C4H6AgN3 (Pna21): calculated and measured properties

Volume. Calculations give 9.46 Å³/atom with r2SCAN+rVV10. Measurements give 9.96 Å³/atom (143 K, diffraction).